Calculated properties

Within HSE, Si [P4_2/ncm] is found to have a calculated band gap E_g of 1.38 eV. When Si (diamond cubic, Fd-3m) is measured, the band gap is 1.12 eV (300 K, absorptance spectroscopy with Tauc analysis).